1. beta-HgS (F-43m, No. 216), Pb replacing Hg (Pb_{Hg}), substituted fraction x = 1/16: DFT-HSE06 calculated width of the largest electronic gap close to EF 0.794 eV, calculated E_LUMO − E_HOMO 0.794 eV [observed: HgS (F-43m): optical gap = 0.54 eV (film, absorption edge from transmission and reflection)]
2. Ga8Te3Se5 (Cm), sheet, 2 layers: HSE06+D3 cleavage energy Ecl 0.19 J/m^2
3. Na2BeGeSe4 (I-4, No. 82), Si replacing Ge (Si_{Ge}), substituted fraction x = 1/4: DFT-r2SCAN ΔE_sub -0.62 eV
4. CoGa2 (I4/mmm, No. 139): TM (remark: doubtful: it includes the strain energy of another functional's geometry) formation enthalpy -0.22 eV atom⁻¹
5. Ca3ZnO4 (Pmn21), N substituting for O (site 3 of 3), 1 in 16: DFT-PBEsol total magnetization of the cell 1 Bohr magnetons, highest spin magnetic moment among all atomic sites 0.613 Bohr magnetons
6. Pd2Au7 (P-31m, No. 162): DFT-PBEsol volume per atom 16.7 A^3/atom
7. N2SI2 (P21/c), sheet, 2 layers: rev-vdW-DF2 calculated minimum direct band gap 1.443 eV
8. Zr5Te6 (P-3m1, No. 164), Pb replacing Zr (Pb_{Zr}) (site 4 of 4), substituted fraction x = 1/15: HSE12 average DOS within approximately ±0.4 eV of the Fermi level 0.367 states/eV per atom